Within HSE, rhombohedral CdGa4P4Se [No. 160] is found to have a computed band gap Eg of 2.1 eV.
Within r²SCAN, monoclinic NiCu2Sn4 [No. 12] (uniaxially strained by +1% along [001]) is found to have a cell volume per atom of 19 Å^3/atom.
3R-TaSe2 [No. 160] (at 2 GPa) was studied in r2SCAN+rVV10, where its cell volume per atom equals 21 Å^3/atom. In experiments on TaSe2 (P63/mmc) at ambient pressure, the volume is 21.75 Å³/atom (diffraction).
Within GGA-PBEsol, Ti2GeN [R-3m] is found to have a lowest Γ-point phonon frequency excluding acoustic modes (imaginary reported as negative) of 123.3 cm⁻¹, a basal-plane resistivity due to electron-phonon scattering at 300 K of 19.36 μΩ-cm, an e-ph resistivity at 300 K (I ∥ c) of 34.70 μΩ-cm, an electron-phonon interaction constant lambda of 0.515 and an electron mean free path at 300 K of 4.697 nm.
Within r²SCAN, cubic MnO [No. 216] is found to have a near-Fermi-level density of states (DOS, window half-width ≈ 0.4 eV) of 0.110 states/eV per atom, a DOS spin polarization near EF of 99.78 %, a maximum zone-centre vibrational frequency of the computational cell of 482.6 cm⁻¹ and a maximum site-projected spin moment of 4.249 μ_B. When MnO (Fm-3m) is measured, the ordered moment is 4.892 μB (for Mn, bulk).
Within HSE12s, Mo6RhAl [Pm-3] is found to have a cell volume per atom of 15 Å^3/atom.
Within r2SCAN+rVV10, tetragonal Mo2IrRh [No. 139] is found to have an enthalpy of formation of -0.3 eV atom⁻¹.
Within r2SCAN+rVV10, VCdBr4 [C2/m] is found to have a computed band gap Eg of 1.6 eV.